Benchmark for C4H14F6N8S2Si (P-1)

Volume
- calculated, r2SCAN+rVV10: 9.46 Å³/atom
- experiment: 9.86 Å³/atom (100 K, diffraction)